YAuSn (P63mc) / r2SCAN+rVV10 / magnetic moment per atom: 0.00 μB/atom
SrAg3Cs4F12 (Im-3, no. 204) / PBE / volumetric mass density: 4.89 g/cm³ / energy above the lowest-energy combination of other phases: 31 meV atom⁻¹ / cohesive energy: 3.53 eV/atom
Sr2Cu3O4Br2 (I4/mmm) / PBE / largest atom-resolved magnetic moment: 0.51 μB / magnetisation μ0M: 0.00 T / magnitude of the spin polarization at the Fermi level: 0.0 % / ferromagnetic stabilization energy relative to the lowest competing magnetic order: -10 meV per magnetic atom
ReNbY2N6 (R3, no. 146) / DD-r2SCANH with spin-orbit coupling / energy by which the lowest direct gap exceeds the band gap with the DD-r2SCANH functional: 0.13 eV
NiRb2As2 (Cmcm, no. 63) / r²SCAN / volumetric mass density: 4.09 g/cm³ / cohesive energy: 2.88 eV/atom
Fe2LiF6 (P42/mnm, no. 136) / r²SCAN / magnetic moment per atom: 0.00 μB/atom
UFe2O6 (C2/m, no. 12) / r²SCAN / largest atom-resolved magnetic moment: 3.72 μB / magnetisation μ0M: 0.00 T / ferromagnetic stabilization energy relative to the lowest competing magnetic order: -208 meV per magnetic atom
LiCrVTe3 (P-31m) / r2SCAN+rVV10 / largest atom-resolved magnetic moment: 3.24 μB / magnetisation μ0M: 0.26 T / magnitude of the spin polarization at the Fermi level: 82 % / ferromagnetic stabilization energy relative to the lowest competing magnetic order: -24 meV per magnetic atom
MnCu2Zn (Fm-3m) / r²SCAN / volumetric mass density: 8.05 g/cm³ / cohesive energy: 3.20 eV/atom / DOS at EF: 0.401 per eV per atom
Ti2Lu5LiO12 (P-1, no. 2) / r2SCANh / formation enthalpy: -3.59 eV/atom
ReHf2 (P63/mmc, no. 194) / PBE / magnetic moment per atom: 0.00 μB/atom
CsGeBr2Cl (P3m1, no. 156) / r2SCAN+rVV10 / volumetric mass density: 3.96 g/cm³ / energy above the lowest-energy combination of other phases: -2 meV atom⁻¹ / cohesive energy: 3.16 eV/atom
GdTiSi2 (Pmn21) / PBE / magnetic moment per atom: 0.00 μB/atom
Bi2Pb3Te6 (R-3m, no. 166) / r2SCAN+rVV10 / magnetic moment per atom: 0.00 μB/atom
RhY2Si2 (C2/m, no. 12) / r²SCAN / volumetric mass density: 5.70 g/cm³ / energy above the lowest-energy combination of other phases: -4 meV atom⁻¹ / cohesive energy: 5.64 eV/atom / DOS at EF: 0.40 per eV per atom
VO (P3m1) / r2SCAN+U / volume: 10.3 Å³/atom [observed: VO (Fm-3m): volume 8.74 Å³/atom (diffraction)]